Ir3Ni3GeSi2 (No. 174), -2.25% biaxial strain in the (0001) plane by PET-OMat-S (machine-learned potential) => volume 12.5 Å³/atom
LiZn2Pt (No. 225) by r2SCAN meta-GGA => volume 13.8 Å³/atom
Ba3MgSn4O12 (No. 25) by DFT (PBE) (remark: doubtful: the cell isn't fully relaxed) => volume 14.9 Å³/atom
Mn6AlBSb (No. 174), spins alternating (0001) planes by DFT (PBE) => volume 12.6 Å³/atom
SrMgVO4 (No. 107), at 15 GPa by MACE-MPA-0 (machine-learned potential) => volume 11.5 Å³/atom
PbSi2 (No. 12) by PET-OMat-S (machine-learned potential) => volume 26.4 Å³/atom
Li2CoSi2O6 (No. 15) by PBE+U => volume 11.9 Å³/atom
BaTiTe3 (No. 194), -2% biaxial strain in the (0001) plane by DFT (PBE) => volume 31.5 Å³/atom
CdHgSSe (R3m), -3% biaxial strain in the (0001) plane by PET-MAD-S 1.6 (machine-learned potential) => volume 26.6 Å³/atom
B1 InN by r2SCAN meta-GGA => volume 12.6 Å³/atom; vs experimental value: InN (P63mc): volume = 15.39 Å³/atom (diffraction)
AgCuSn (No. 139) by PBEsol+D3(BJ) => volume 17.0 Å³/atom
FePd6Au (No. 123) by MACE-MPA-0 (machine-learned potential) => volume 15.4 Å³/atom
C3Si (P-4m2) by rSCAN => volume 8.0 Å³/atom
ZnSnO2 (No. 25), at 2 GPa by PBE+D3(BJ) => volume 15.3 Å³/atom
rutile TiO2 (No. 136), at 4.5 GPa by GFN1-xTB (tight binding) => volume 9.0 Å³/atom; vs experimental value: TiO2 (P42/mnm) at ambient pressure: volume = 10.41 Å³/atom (diffraction)
In4Al2B2Sb3As5 (No. 5) by DFT-LDA => volume 23.9 Å³/atom